Ga4NP3 (Pmm2) | r2SCAN meta-GGA | calculated lowest direct bandgap: 0.330 eV
Na2Rb2STe (P4mm, No. 99), keeping the Cs2Na2STe lattice | HLE17 | calculated lowest direct bandgap: 2.745 eV
MoO6Sc2 (I-42m, No. 121) | HSE06 hybrid DFT | calculated lowest direct bandgap: 4.911 eV
chalcopyrite CuInS2, at 4.5 GPa | HSE06 hybrid DFT | calculated lowest direct bandgap: 1.361 eV; vs measured: CuInS2 (I-42d) at ambient pressure: band gap = 1.54 eV (direct)
CsO (Cmce, No. 64), +1.5% [010] uniaxial strain | GLLB-SC | calculated lowest direct bandgap: 5.129 eV
Hg2Mg3Te6Zn (P3m1, No. 156) | DSH | calculated lowest direct bandgap: 1.344 eV
AgAl2Se3I (Cm), on the lattice of AgAl2S3I | r2SCAN meta-GGA | calculated lowest direct bandgap: 2.240 eV
AgLiNaSb (P63mc, No. 186), +1% (0001) biaxial strain | HSE06 hybrid DFT | calculated lowest direct bandgap: 0.386 eV | strain energy per atom: 0.938 meV atom⁻¹ | average in-plane stress (tensile positive): 0.834 GPa
Cs2ThAu2Te4 (C2/m) | MS0 | calculated lowest direct bandgap: 1.042 eV
w-BN (P63mc), -4.5% uniaxial strain along [11-20] | GW (G0W0@PBEsol) | calculated lowest direct bandgap: 9.754 eV; vs measured: BN (hexagonal (h-BN), P63/mmc): smallest direct gap = 6.4 eV (film, 300 K, photocurrent spectroscopy)
BaF6Ti (R-3m, No. 166), -1.2% [11-20] uniaxial strain | HSE06 hybrid DFT | calculated lowest direct bandgap: 6.831 eV
AsGa2In3Sb4 (R3m, No. 160) | HISS (remark: doubtful) | calculated lowest direct bandgap: 0.418 eV
ordered Cd0.5Zn0.5S (P-4m2, No. 115), at 1.5 GPa | HSE06 hybrid DFT | calculated lowest direct bandgap: 2.630 eV
BiLiOSe (P4/nmm, No. 129), -1.5% (001) biaxial strain | r2SCAN+D3(BJ) | calculated lowest direct bandgap: 2.013 eV
HfO4Pt (I41md, No. 109) | mBJ | calculated lowest direct bandgap: 2.182 eV
orthorhombic FeS2 | HSE06 hybrid DFT | calculated lowest direct bandgap: 2.789 eV
NaLi2Sb (R3m) | DFT (PBEsol) | calculated lowest direct bandgap: 0.531 eV
1T-PtS2, +3% (10-10) biaxial strain | HISS | calculated lowest direct bandgap: 2.059 eV
Al3GaPSb3 (Cm, No. 8) | PBEsol+D3(BJ) | calculated lowest direct bandgap: 0.400 eV
Bi2BrCl2I3 (P1, No. 1) | PBE0-1/3 | calculated lowest direct bandgap: 4.346 eV
Li3O4Re (I-42m, No. 121), at 5 GPa | HSE06 hybrid DFT | calculated lowest direct bandgap: 1.958 eV
AuBS2 (P21, No. 4) | GW (G0W0@HSE06) | calculated lowest direct bandgap: 1.816 eV
CaS3Sr2 (P-3m1, No. 164) | M05 | calculated lowest direct bandgap: 5.205 eV
Ga2Na2OSe3 (C2, No. 5), -0.5% [010] uniaxial strain | r2SCAN meta-GGA | calculated lowest direct bandgap: 2.530 eV